Calculated properties

We ran PBEsol on Na2CaGeCl6 in R3, No. 146 (at 1 GPa) and found that its volume per atom is 24.5 Å^3/atom.
We ran r²SCAN on KCuS in Cmcm, No. 63 and found that its volume per atom is 30.8 Å^3/atom.
We ran r2SCAN0 on CaSr2Sb2 in P-3m1, No. 164 and found that its volume per atom is 36.8 Å^3/atom.
Experimentally, CaTiF6 (R-3m) has a volume of 16.99 Å³/atom (diffraction). When calcium fluorotitanate in Fm-3m, No. 225 is calculated with HSE06, the volume per atom is 17.6 Å^3/atom.
When ZrAg5 in P-62m, No. 189 is calculated with HSE06, the volume per atom is 18.2 Å^3/atom.
We ran rMS-RPBEl on V2CuGa in P4/mmm, No. 123 and found that its volume per atom is 13.1 Å^3/atom.
When CaZn4S5 in I-4m2, No. 119 is calculated with PBEsol, the volume per atom is 21.1 Å^3/atom.
We ran HSE06 on Be2GePbP4 in I-4 and found that its volume per atom is 19.0 Å^3/atom.
We ran r2SCAN+D4 on Ca6Se4S in C2, No. 5 and found that its volume per atom is 27.2 Å^3/atom.
When Ga3P2Sb in Cm, No. 8 is calculated with PBEsol, the volume per atom is 22.7 Å^3/atom.
We ran HSE06 on RbNbSe3 in Cmc21 and found that its volume per atom is 30.1 Å^3/atom.
When TaNb3Au in Cm, No. 8 is calculated with PBEsol, the volume per atom is 17.5 Å^3/atom.
Measurements on YNbO4 (C2/c) find a volume of 12.36 Å³/atom (diffraction). We ran SevenNet-l3i5+D3(BJ) (machine-learned potential) on YNbO4 in P2/c and found that its volume per atom is 12.4 Å^3/atom.
We ran PBEsol+D3 on CaGeF6 in R-3m and found that its volume per atom is 11.5 Å^3/atom.
When Fr4Na4Te3Se in I4mm is calculated with r²SCAN, the volume per atom is 40.2 Å^3/atom.
We ran SevenNet-0 (machine-learned potential) on Zr2VN3 in C2/m, No. 12 and found that its volume per atom is 11.2 Å^3/atom.
We ran r²SCAN on Ba3Sc4O9 in R-3, No. 148 and found that its volume per atom is 14.4 Å^3/atom.
When BaLuO6I in P312, No. 149 is calculated with MACE-MPA-0 (machine-learned potential), the volume per atom is 17.1 Å^3/atom.
We ran r²SCAN on YMn2Cu in R3m, No. 160 and found that its volume per atom is 16.4 Å^3/atom.
When CsPbI3 (Pnma) is measured, the volume is 44.39 Å³/atom (293 K, diffraction). When CsPbI3 in I4/mcm is calculated with r²SCAN, the volume per atom is 49.5 Å^3/atom.
In experiments on BaO2 (I4/mmm), the volume is 16.52 Å³/atom (diffraction). We ran GAM on barium dioxide in Cmcm, No. 63 (remark: doubtful: it relaxed to a cell whose proportions differ from the given one's by over 8%) and found that its volume per atom is 21.6 Å^3/atom.
We ran HSE06 on Cu2CdSiSeTe3 in Cm, No. 8 and found that its volume per atom is 26.8 Å^3/atom.
Experimentally, In (I4/mmm) has a volume of 26.02 Å³/atom (diffraction). When indium metal in P63/mmc, No. 194 (starting from the P63/mmc structure) is calculated with PET-OMAD-S (machine-learned potential), the volume per atom is 25.6 Å^3/atom.
Measurements on unstrained ZnSe (F-43m) find a volume of 22.55 Å³/atom (diffraction). When zinc monoselenide (uniaxial [110] strain of +4.5%) is calculated with r2SCAN+D3(BJ), the volume per atom is 22.6 Å^3/atom.